Calculated properties

compound	space group	case	expt.	functional	volume [Å^3/atom]
Y3Se2SF3	R32	-	-	PBEsol	17
Ba<sub>2</sub>SrCl<sub>6</sub>	P-62m	-	-	r2SCAN+D3(BJ)-ATM	28
SrNiAgZn<sub>2</sub>	Cmcm	-	-	r2SCAN+rVV10	19
MgCoGe	P4/nmm	under biaxial strain of -0.75% in the (001) plane	-	HISS	15
In5NAs3Sb	R3m	at 1 GPa	-	r2SCAN	27
CuBiTe	Pmn2<sub>1</sub>	-	-	r2SCAN+rVV10	25
K<sub>3</sub>WO<sub>3</sub>F<sub>3</sub>	R3	-	-	r2SCAN	17
Li4OBr2	I4/mmm	-	-	r2SCAN	15
AlBrI2	P-1	-	-	BEEF-vdW	46
InGa<sub>3</sub>As<sub>2</sub>N<sub>2</sub>	Pm	-	-	r2SCAN	17
HfMoZrCN<sub>2</sub>	Cmcm	8 GPa	-	PBEsol	11
rock-salt ZnO	-	+1% [001] uniaxial strain	unstrained ZnO (P63mc): volume 11.90 Å³/atom (298 K, diffraction)	PET-OMat-S (machine-learned potential)	10
MnP-type NiGe	-	-	volume 13.40 Å³/atom (diffraction)	rVV10	14
KIrS<sub>2</sub>	P3m1	-	-	HSE06	22
LaGaSe<sub>2</sub>	Pmc2<sub>1</sub>	-	-	PBEsol	24
γ-InSe	R3m	under biaxial strain of -1% in the (0001) plane	-	r2SCAN+D4	29